Computed values

Crystal & Symmetry & Functional & Remark & Enthalpy of formation [eV per atom] & expt. \\
\hline
Cr2K3P3S12 & P2_1/c, No. 14 & vdW-DF-cx & it relaxed far from the starting structure & -0.73 & - \\
pyrope garnet Al2Mg3Si3O12 & - & r²SCAN+D3 & - & -3.16 & formation enthalpy -3.2578 eV/atom (pyrope, 298 K, assessed for consistency with phase equilibria) \\
LaCuOS (lanthanum copper oxysulfide) & P4/nmm, No. 129 & DFT (r2SCAN) & - & -2.28 & - \\
M'-yttrium tantalate & - & DFT (LDA) & - & -3.63 & formation enthalpy -2067 kJ/mol (M' monoclinic, powder, 298 K, oxide melt solution calorimetry with literature oxide enthalpies) \\
Ta4Ba5O15 & P-3m1, No. 164 & r²SCAN+rVV10, corrected for spin-orbit coupling & - & -3.38 & - \\
KSbSe2 & P-1, No. 2 & DFT-PBEsol & - & -0.67 & - \\
ErCl3 (erbium chloride) & C2/m, No. 12 & revPBE+D3 & - & -2.43 & formation enthalpy -231.8 kcal/mol (298 K, solution calorimetry) \\
W2BiErO9 & Pnma, No. 62 & SCAN & - & -2.47 & - \\
β-Ti3Au & Pm-3n & rev-vdW-DF2 & - & -0.39 & - \\
type-II clathrate Na3Si17 & - & BEEF-vdW & - & 0.03 & - \\
tremolite (Ca2Mg5Si8O24H2) & - & revPBE+D3 & - & -2.73 & formation enthalpy -12355 kJ/mol (tremolite, 298.15 K) \\
tetragonal cerium dicarbide & I4/mmm, No. 139 & OFR2 & - & -0.29 & formation enthalpy -97.069 kJ/mol, or -0.33535 eV/atom (298 K) \\